DFT results

[r2SCAN] CsCl-type TiRu, (110) surface plane, 6.5 Å thick film: work function φ = 4.63 eV
[HSE06] BaFeSi3 (space group I4mm), (100) surface plane, 10.6 Å thick film: theoretical E_gap = 0.00 eV
[rev-vdW-DF2] BrCl (space group Cmcm), neutral H interstitial, 32-atom cell, Br-rich: formation energy E_f = 0.88 eV
[PET-OMat-S (machine-learned potential)] ZrNbCo4 (space group F-43m): ΔEf = -0.23 eV/atom
[r2SCAN] SnGe5SSe5 (space group Pm): mean atomic volume = 24.0 A^3/atom
[GAM] Sr2AuBi (space group P4/mmm): near-Fermi-level density of states (DOS, window half-width ≈ 0.4 eV) = 0.401 states/eV per atom
[HISS] delafossite ScCuO2 (space group R-3m): theoretical maximum bandgap in the neighbourhood of the Fermi energy = 4.286 eV, theoretical ε(lowest unoccupied) − ε(highest occupied) = 4.286 eV [observed: optical gap 3.88 eV (3-layer polytype, powder, UV-vis absorption spectra)]
[HISS+SOC] kullerudite (NiSe2), (100) surface plane, 12.1 Å thick film (remark: doubtful: it includes the strain energy of another functional's geometry): surface energy γ = 0.69 J m⁻²
[PBEsol] Cd4ZnSe2Te3 (space group R3m) (remark: without LO-TO splitting): highest phonon wavenumber at q = 0 (without LO–TO splitting) = 216 cm⁻¹
[vdW-DF2] beta-PbO2, Cu atom occupying a Pb lattice site, substituted fraction x = 1/8: substitution energy = 3.11 eV
[r2SCAN] CaPdBN (space group P4/nmm), (100) surface plane, 9.3 Å thick film: electron affinity = 2.98 eV
[PBEsol] FeZn2 (space group I4/mmm), (110) surface plane, 5.5 Å thick film: work function φ = 4.37 eV
[HSE06] K3H2F (space group Immm): cell parameter a = 3.922 angstrom, b-axis lattice constant = 5.544 angstrom, cell parameter along the c axis = 11.80 angstrom
[r²SCAN+SOC] La2Sc2Ge2N (space group I4/mmm): near-Fermi-level density of states (DOS, window half-width ≈ 0.2 eV) = 0.815 states/eV per atom
[GW (G₀W₀@PBEsol)] Li4BaAs2 (space group R-3m), (11-20) surface, 11.1 Å film: theoretical direct band gap = 1.866 eV
[PBEsol] YHfIr2 (space group P4/mmm): ΔEf = -0.88 eV/atom